First-principles data

Task: estimate the PBE0 result for Rb2Zn3(SeO3)4 in P21/c, no. 14.
Answer: calculated band-gap energy 6.43 eV

Q: What does BLYP give for BaNd2Ti3O10 in P21/m, no. 11?
A: The V/N is 13.8 Å3/atom.
As measured, it has a volume of 12.99 Å³/atom (diffraction).

Q: What does optB88-vdW give for CrB-type NiB?
A: The E_form is -0.19 eV/atom.
In the lab, it shows a formation enthalpy of -46.4 kJ/mol (orthorhombic, 298 K).

Q: What does MS2 give for cubic SrGeO3?
A: The elastic stiffness c33 is 311 GPa, the elastic stiffness c44 is 159 GPa and the elastic stiffness c66 is 159 GPa.

Task: estimate the SCAN result for BeAlSiO4(OH) in P21/c, no. 14.
Answer: V/N 8.6 Å3/atom
As measured, it has a volume of 8.67 Å³/atom (diffraction).

Task: estimate the r2SCAN result for Ba5Ta4O15 in P-3m1, no. 164.
Answer: optical dielectric constant 4.37

Q: What does vdW-DF3-opt2 give for B2 PdIn?
A: The speed of sound for longitudinal waves is 3.93 km s⁻¹, the transverse elastic wave velocity is 1.68 km s⁻¹ and the T_D is 214 K.

Task: estimate the r2SCAN+U result for Fe2SiO4 in Pnma.
Answer: E_form -2.20 eV/atom
Measurements on it find a formation enthalpy of -1478.2 kJ/mol (fayalite, 298.15 K).

Task: estimate the optB86b-vdW result for Ba2YInTe5 in Cmc21.
Answer: a-axis lattice constant 4.541 Å, b-axis lattice constant 20.144 Å and c-axis lattice parameter 14.095 Å
Experiment gives Ba2YInTe5 (Cmc21) a = 4.514, b = 20.087, c = 14.093 Å (153 K, X-ray diffraction, on the paper's own axes).

Q: What does HSE06 give for HfAu2 in I4/mmm, no. 139?
A: The V/N is 18.3 Å3/atom.

Task: estimate the r2SCAN0 result for HgSb4S8 in C2/c (on the r2SCAN+rVV10 structure).
Answer: calculated band-gap energy 2.52 eV
When it is measured, the band gap is 1.68 eV.

Q: What does PBEsol give for GdCd4O(BO3)3 in Cm, no. 8?
A: The E_form is -2.05 eV/atom.

Task: estimate the r2SCAN+rVV10, corrected for spin-orbit coupling result for tetragonal Na3SbS4 in P-421c.
Answer: E_form -0.94 eV/atom

Task: estimate the BLYP result for bismuthinite (Bi2S3) in Pnma (remark: it relaxed far from the starting structure; without LO-TO splitting).
Answer: highest optical phonon frequency at Γ 284 cm-1

Q: What does PET-OMATPES (a learned potential that was trained on r2SCAN), at its own relaxed structure and not DFT's give for B4C in Cm, no. 8?
A: The V/N is 7.2 Å3/atom.

Q: What does optB86b-vdW give for KBiSe2 in R-3m, no. 166?
A: The E_form is -0.83 eV/atom.

Task: estimate the r2SCAN result for δ-YH2.
Answer: V/N 11.7 Å3/atom
Experimentally, it has a volume of 11.71 Å³/atom (diffraction).

Task: estimate the PBEsol result for cubic SiP2O7 in Pa-3, no. 205 (remark: the highest of several).
Answer: wavenumber of the LO mode at the zone centre 1315 cm-1

Q: What does HSE06 with spin-orbit coupling give for anosovite-type Ta3N5 (r2SCAN-optimized structure)?
A: The calculated band-gap energy is 2.28 eV.

Q: What does rVV10 give for phenakite (Be2SiO4)?
A: The shear modulus of a randomly oriented polycrystal is 96.1 GPa, the aggregate Young's modulus is 244 GPa, the Poisson coefficient ν in the isotropic approximation is 0.271, the elastic stiffness c11 is 310 GPa, the elastic stiffness c12 is 130 GPa and the elastic stiffness c13 is 85.7 GPa.
Experiment gives it a shear modulus of 98.9 GPa (phenacite, single crystal, 298 K, isotropic average), a C11 of 341.9 GPa, a C12 of 148 GPa (phenacite, single crystal, 298 K) and a C13 of 136 GPa (phenacite, single crystal, 298 K).

Task: estimate the revTPSS result for NiAs-type NiS.
Answer: V/N 13.4 Å3/atom
When it is measured, the volume is 13.60 Å³/atom (diffraction).

Task: estimate the r2SCAN result for L21 Ni2HfSn.
Answer: E_form -0.48 eV/atom

Q: What does PBE give for phenakite-type Li2BeF4?
A: The calculated band-gap energy is 7.64 eV.

Task: estimate the r2SCAN0 result for DyFeO3 in Pnma, no. 62 (remark: 4f levels left out).
Answer: calculated E_g (direct) 5.13 eV
As measured, DyFeO3 (Pnma) has a band gap of 2.1 eV (nanostructure).